{"compound": "FeNi6Pt", "space_group": "Cmcm", "system": "under biaxial strain of +1.5% in the (010) plane", "method": "rVV10", "net magnetic moment μ [μB/atom]": 0.85}
{"compound": "Al8EuLa", "space_group": "Cmmm", "method": "r2SCAN+D3(BJ)", "net magnetic moment μ [μB/atom]": 0.71}
{"compound": "ZrTiCu2", "space_group": "P4mm", "method": "DFT-PBE", "net magnetic moment μ [μB/atom]": 0.23}
{"compound": "Co3MgNi3Sn6", "space_group": "Cmm2", "system": "under biaxial strain of +1.6% in the (001) plane", "method": "DFT-PBEsol", "net magnetic moment μ [μB/atom]": 0.08}
{"compound": "BaCoOS", "space_group": "Cmcm", "system": "under biaxial strain of -1% in the (100) plane", "method": "PBEsol+U", "net magnetic moment μ [μB/atom]": 0.75}
{"compound": "MnFe2Pd4Ni5", "space_group": "Pmm2", "system": "+2% biaxial strain in the (001) plane, other dimensions held", "method": "DFT-r2SCAN", "net magnetic moment μ [μB/atom]": 1.29}
{"compound": "CoFe2Rh", "space_group": "P4/mmm", "system": "shear strain of +3.38% between the [100] and [001] directions", "method": "DFT-r2SCAN", "net magnetic moment μ [μB/atom]": 2.32}
{"compound": "CoMnPd2", "space_group": "Pmmm", "system": "under biaxial strain of +2.4% in the (100) plane", "method": "DFT-PBE", "net magnetic moment μ [μB/atom]": 1.60}
{"compound": "L10 FePt", "space_group": "P4/mmm", "system": "under biaxial strain of -0.5% in the (001) plane", "method": "DFT-r2SCAN", "net magnetic moment μ [μB/atom]": 1.76, "experimental value": "unstrained FePt (P4/mmm): net moment 1.7 μB/atom"}
{"compound": "CoRh", "space_group": "P-3m1", "method": "DFT-PBEsol", "net magnetic moment μ [μB/atom]": 0.93}
{"compound": "Co4Fe3Ni5", "space_group": "P2/m", "system": "shear strain of +4.5% between the [001] and [010] directions", "method": "DFT (LDA)", "net magnetic moment μ [μB/atom]": 1.41}
{"compound": "cubic perovskite CoNdO3", "method": "DFT-PBE", "remark": "not the ground state", "net magnetic moment μ [μB/atom]": 0.94}